Crystal & Space group & System & Functional & Remark & Result & expt. \\
\hline
Zr2TaC3 & P-3m1 & (10-10) surface, 5.6 Å film & PET-OMat-S (machine-learned potential) & - & surface energy σ 3.02 J m-2 & - \\
Ga2PAs & P3m1 & (11-20) surface, 3.9 Å film & LDA & doubtful: it includes the strain energy of another functional's geometry & surface energy σ 0.72 J m-2 & - \\
gallium nitride (GaN) & - & (10$\bar{1}$0) slab, slab thickness = 5.6 Å & HSE06@PBE & - & calculated band gap 2.90 eV & bulk GaN (wurtzite, P63mc): band gap 3.4 eV (optical) \\
GeSi$_{2}$ & #119 & - & PBEsol & - & a-axis length 3.903 angstrom; lattice parameter c 16.53 angstrom & - \\
Sn$_{3}$SbAs$_{2}$ & #71 & - & PBE & - & average distance d$_{avg}$ from Sb to the 6 nearest atoms 3.046 angstrom & - \\
hexagonal molybdenum phosphide & - & substitutional selenium impurity at the phosphorus site (Se$_{P}$), +2% biaxial strain in the (0001) plane, 1/18 doping & PBE & - & a-axis length 3.308 angstrom; lattice parameter c 3.168 angstrom; average of the 6 shortest interatomic distances from the doping site 2.537 angstrom; volume change per atom 0.388 % & - \\
rhombohedral bismuth selenide & - & two-dimensional crystal, 2-layer stack & r2SCAN+D3(BJ) & - & calculated direct band gap 0.840 eV & Bi2Se3 (tetradymite-type layered, R-3m): optical gap 0.52 eV (few layers, film, 6 layers, optical absorption) \\
cubic sodium selenoantimonate(001) surface & - & slab thickness = 7.4 Å & MACE-MPA-0 (machine-learned potential) & - & surface energy σ 0.19 J m-2 & - \\
tin disulfide (SnS$_{2}$) & - & substitutional arsenic impurity at the sulfur site (As$_{S}$) in a sheet, substitution level 1/24 & PBE+D3(BJ) & doubtful & E$_{vac}$ − E$_{F}$ 6.47 eV & - \\
Li$_{4}$GeSiS$_{6}$(010) surface & #8 & slab thickness = 11.8 Å & PBEsol & doubtful: it includes the strain energy of another functional's geometry & surface energy σ 0.26 J m-2 & - \\
HfZrSnSe$_{6}$ & #156 & neutral tin-site vacancy (V$_{Sn}$), 36-atom simulation cell, with respect to the elemental phases & PBE & doubtful: it includes the strain energy of another functional's geometry & E$_{f}$ 4.05 eV & - \\
HfSeTe & - & neutral Se vacancy in a sheet, under +2% of biaxial strain in its plane, 36-atom cell & PBEsol & - & vertical distance between the top and bottom atoms 3.514 angstrom; average outward breathing displacement of the defect's nearest neighbours 0.466 angstrom; maximum change in position of a host atom 0.467 angstrom & - \\